Computed values

Within PBEsol, Ca4Se3Te (I4/mmm) is found to have a minimum optical phonon frequency ω_min at the Γ point (imaginary modes negative) of 68.79 1/cm, a one-third of the trace of the high-frequency dielectric tensor of 6.116, a zero-frequency electronic refractive index (directional average) of 2.473 and a birefringence Δn (n_e − n_o) of -0.001.
D019 Fe₃Sn (P6₃/mmc) was studied in r²SCAN, where its volume equals 14.2 Å³ per atom. Experimentally, it has a volume of 13.98 Å³/atom (diffraction).